First-principles data

optB88-vdW run on TiSiGe [P2/c, #13], -1.5% biaxial strain in the (010) plane finished: calculated electronic band gap = 0.00 eV
r2SCAN meta-GGA run on W13Ta3 [Amm2, #38] finished: calculated electronic band gap = 0.00 eV
SevenNet-0 (machine-learned potential) run on AlPdU [P-62m, #189] finished: elastic tensor component C44 = 34.59 GPa, VRH Poisson's ratio = 0.401, polycrystalline longitudinal elastic wave velocity vl = 3.491 km s⁻¹, S-wave velocity of the polycrystalline material = 1.417 km s⁻¹, Debye characteristic temperature from elastic data = 177.4 K
HSE06 hybrid DFT run on SnCs2Cl5Br [I4mm, #107] finished: calculated smallest valence-to-conduction band gap at the same k-point = 3.756 eV
WC run on FeKF6 [R-3, #148] finished: largest on-site spin moment = 2.342 μ_B
GW (G0W0 from r²SCAN) run on silver dimolybdate [P-1, #2] finished: calculated electronic band gap = 3.65 eV; vs measured: band gap 2.63 eV (diffuse reflectance)
DFT (PBEsol) run on iron monosilicide [P21/c, #14], +1.6% uniaxial strain along [100] finished: N(E) within ~0.2 eV of EF = 0.948 states/eV per atom, spin polarization around the Fermi energy = -24.23 %, largest on-site spin moment = 0.791 μ_B, elastic strain energy = 3.183 meV atom⁻¹, σ_uniaxial (tensile > 0) = 5.583 GPa
r2SCAN meta-GGA run on AlFeGe [I4mm, #107] finished: elastic tensor component C12 = 122.4 GPa, elastic tensor component C13 = 106.6 GPa, elastic tensor component C33 = 268.9 GPa, elastic tensor component C44 = 127.3 GPa, largest on-site spin moment = 1.297 μ_B, VRH Poisson's ratio = 0.253